DFT results

## Mn2WSi [Fm-3m, no. 225]
r²SCAN+rVV10 results
bulk modulus K: 306 GPa

## SrTh4(AsO4)6 [P1, no. 1]
HSE06 results
calculated energy band gap: 6.19 eV

## Se7S2(201) [C2, no. 5]
r²SCAN+rVV10 results
surface energy σ: 0.21 J/m^2

## Zn2InTaN4 [I-42m], La on Zn's site
a hydrogen-like model (on r²SCAN+rVV10's band mass) results
remark: a hydrogen-like estimate
lanthanum donor binding energy below the conduction band edge with the HSE06 hybrid functional: 0.06 eV
HSE06 ionization energy of the deepest defect level, measured from the nearer band edge: 0.06 eV

## ScHf5Pd16Si7 [Pmm2, no. 25]
r2SCAN results
magnetization M: 0.00 Bohr magnetons per atom

## RaBi2Te4 [R-3m]
r²SCAN+rVV10 results
bulk modulus K: 30 GPa

## Ca16Si3Sb2Te7 [P1, no. 1]
r²SCAN+rVV10 results
density ρ: 3.79 g/cm3
energy above the lowest-energy combination of other phases: 47 meV/atom
cohesive energy Ec: 3.93 eV atom⁻¹

## MnNb7S16(100) [Pmma, no. 51]
r²SCAN+rVV10 results
electron work function: 6.05 eV

## alpha-Na2MoO4
HSE06 results
atomic volume: 13.5 Å3/atom
experiment: volume = 13.50 Å³/atom (298 K, diffraction)

## CsSc2Zr2N5 [R-3m, no. 166]
r2SCAN results
magnetization M: 0.00 Bohr magnetons per atom

## HfPd5Sb2 [I4/mmm, no. 139]
r2SCAN results
atomic volume: 18.9 Å3/atom

## Nb4Ni14TlTe2(001) [I4/mmm, no. 139], spin-paired calculation
r2SCAN results
electron work function: 2.91 eV

## CsPd2Te3 [R-3m, no. 166]
r2SCAN results
density ρ: 5.97 g/cm3
energy above the lowest-energy combination of other phases: -1 meV/atom
cohesive energy Ec: 3.28 eV atom⁻¹

## FeSi22O44(PO4) [P1, no. 1]
PBE0 results
remark: the magnetic order is undecided
largest site-resolved magnetic moment: 3.82 μB
μ_0M_s: 0.06 T

## ZrRuTe [F-43m, no. 216]
HSE06 results
calculated direct gap Eg^dir: 1.82 eV
calculated energy gap including spin-orbit interaction: 1.78 eV

## HfSe3 [P2_1/m, no. 11]
r²SCAN+rVV10 results
magnetization M: 0.00 Bohr magnetons per atom

## Mg3Rh2Pd2Pb [P4/mmm, no. 123]
r2SCAN results
calculated energy band gap: 0.00 eV

## RhCu2Be3(103) [P4/mmm, no. 123]
r2SCAN results
surface energy σ: 2.06 J/m^2

## PdF2 [P2_1/c, no. 14]
HSE06 results
magnetization M: 0.00 Bohr magnetons per atom

## PbGaF7 [P2_1, no. 4]
r²SCAN+rVV10 results
rigidity modulus: 48 GPa
elastic modulus (E): 117 GPa

## Mn3PtB4 [Pmmm, no. 47]
r2SCAN results
largest site-resolved magnetic moment: 3.15 μB
μ_0M_s: 0.00 T
abs(P(EF)): 0.00 %
magnetic energy difference ΔE = E_other − EFM (lowest-energy other order): -83 meV per magnetic atom

## In4SnS8 [R3m], interstitial Cu
r²SCAN+rVV10 results
remark: may include the filling of a band
binding energy Eb of one inserted Cu atom: 0.52 eV

## Hf2O3Se [P21/c]
r2SCAN results
magnetization M: 0.00 Bohr magnetons per atom

## Rb2CdBr2F2 [I4/mmm]
r²SCAN+rVV10 results
atomic volume: 24.7 Å3/atom